{"compound": "triclinic copper tungstate", "measured": "ordered moment = 0.67 μB (for Cu)", "method": "HSE06", "remark": "not the ground state", "theoretical highest occupied to lowest unoccupied eigenvalue gap [eV]": 2.929, "largest local spin magnetic moment μ_spin [μB]": 0.781}
{"compound": "monoclinic GeSi3", "space_group": "#6", "method": "LDA", "theoretical highest occupied to lowest unoccupied eigenvalue gap [eV]": 0.133, "theoretical largest energy gap near the Fermi level [eV]": 0.221}
{"compound": "trigonal Na3Ba3PBi2", "space_group": "#157", "system": "neutral interstitial P (P_i), calculated in a cell of 27 atoms", "method": "HSE06", "theoretical highest occupied to lowest unoccupied eigenvalue gap [eV]": 0.351, "net spin magnetization integrated over the cell [μB]": 1, "largest local spin magnetic moment μ_spin [μB]": 0.190}
{"compound": "InGa5AlAs7", "space_group": "R3m", "method": "vdW-DF-cx", "theoretical highest occupied to lowest unoccupied eigenvalue gap [eV]": 0.112}
{"compound": "InGaAlSb3", "space_group": "P3m1", "method": "PBEsol+D3", "theoretical highest occupied to lowest unoccupied eigenvalue gap [eV]": 0.000}
{"compound": "wurtzite-stannite copper cadmium tin sulfide", "system": "Hg atom occupying a Cd lattice site (Hg_Cd), 1 out of 4", "method": "PBEsol", "theoretical highest occupied to lowest unoccupied eigenvalue gap [eV]": 0.000}
{"compound": "NiTa2O6", "space_group": "P42/mnm", "system": "Sc substituting for Ta, 1 in 8", "method": "PBEsol", "remark": "doubtful: the cell isn't fully relaxed", "theoretical highest occupied to lowest unoccupied eigenvalue gap [eV]": 0.016}
{"compound": "rutile germanium dioxide", "system": "Ir atom occupying a Ge lattice site (Ir_Ge), 1 out of 8", "method": "HSE06", "theoretical highest occupied to lowest unoccupied eigenvalue gap [eV]": 1.655, "net spin magnetization integrated over the cell [μB]": 1, "largest local spin magnetic moment μ_spin [μB]": 0.574}